Compound & Symmetry & experiment & Functional & Remark & ΔE$_{f}$ [eV per atom] \\
\hline
Ba2Ga2Al2Se7S & Cm & - & r2SCAN+D3(BJ) & doubtful: it includes the strain energy of another functional's geometry & -1.42 \\
Ba2CaPbSe4 & P2/m & - & DFT (PBEsol) & - & -1.65 \\
orthorhombic IrAsTe & Pca2$_{1}$ & - & MACE-MPA-0 (machine-learned potential) & - & -0.44 \\
hexagonal Sc$_{3}$Pd$_{2}$Al$_{4}$ & P$\bar{6}$ & - & DFT-LDA & doubtful: it includes the strain energy of another functional's geometry & -0.77 \\
monoclinic Mg$_{2}$Hf$_{2}$Pt$_{4}$SbAs$_{3}$ & C2 & - & PET-OMAD-S (machine-learned potential) & - & -0.78 \\
InGaAlN2P & C2 & - & SevenNet-l3i5 (machine-learned potential) & - & -0.31 \\
hexagonal NiWP$_{2}$ & P6$_{3}$/mmc & - & r2SCAN+rVV10 & - & -0.52 \\
cubic La$_{4}$AsN$_{3}$ & Pm$\bar{3}$m & - & PBEsol+D3(BJ) & doubtful: it includes the strain energy of another functional's geometry & -1.34 \\
rhombohedral CoCuSn$_{4}$ & R$\bar{3}$m & - & DFT (r2SCAN) & - & 0.06 \\
tetragonal CaAg$_{3}$In & I4mm & - & DFT (r2SCAN) & - & -0.19 \\
monoclinic Y$_{3}$Sc$_{5}$C$_{2}$N$_{2}$S$_{4}$ & Cm & - & DFT (r2SCAN) & - & -1.86 \\
orthorhombic Ba$_{2}$SrLaRuZnO$_{8}$ & Amm2 & - & DFT (r2SCAN) & - & -2.58 \\
monoclinic gallium orthoniobate & P2/c & - & DFT (PBEsol) & - & -2.44 \\
tetragonal La$_{4}$InSnGe$_{4}$ & P4/m & - & DFT (PBEsol) & - & -0.83 \\
TiNb2Ni3Cu3Al3 & Imm2 & - & DFT (r2SCAN) & - & -0.38 \\
monoclinic Sn$_{2}$PtSe$_{6}$ & C2/m & - & LAK & doubtful: it includes the strain energy of another functional's geometry & -0.36 \\
InAlPSb & P3m1 & - & mBEEF & doubtful: it includes the strain energy of another functional's geometry & -0.28 \\
hexagonal Co$_{7}$Pd$_{3}$ & P$\bar{6}$m2 & - & MACE-MPA-0 (machine-learned potential) & - & 0.09 \\
monoclinic PtNb$_{2}$S$_{4}$Se$_{2}$ & C2/m & - & SOGGA & doubtful: it includes the strain energy of another functional's geometry & -0.85 \\
orthorhombic barium metatitanate & C222$_{1}$ & BaTiO3 (P4mm): formation enthalpy -1660 kJ/mol (298 K, Barin's thermochemical tables) & r2SCAN+D3(BJ)-ATM & - & -3.45 \\
monoclinic Ga$_{6}$NSb$_{2}$PAs$_{2}$ & Pm & - & DFT (r2SCAN) & - & -0.19 \\
SrGe2I5Br & Cm & - & r2SCAN+rVV10 & - & -1.12 \\
triclinic CoPt$_{2}$Cu$_{4}$ & P1 & - & DFT (PBEsol) & - & -0.03 \\
monoclinic Ga$_{5}$Al$_{3}$As$_{4}$Sb$_{4}$ & Cm & - & DFT (r2SCAN) & - & -0.35 \\